Ba$_5$BiSbO$_2$ [Cm] was studied in DFT-HSE06, where its average volume per atom equals 35 A^3/atom.
Within PET-OMat-S (machine-learned potential), Zr$_{12}$Al$_5$GaN$_6$ [P-62m] is found to have an average volume per atom of 17 A^3/atom.
SrO$_4$ [C2/c] was studied in OFR2, where its average volume per atom equals 12 A^3/atom.
B1 ScN (+0.75% biaxial strain parallel to (110)) was studied in DFT (LDA), where its average volume per atom equals 11 A^3/atom. As measured, unstrained ScN (Fm-3m) has a volume of 10.94 Å³/atom (diffraction).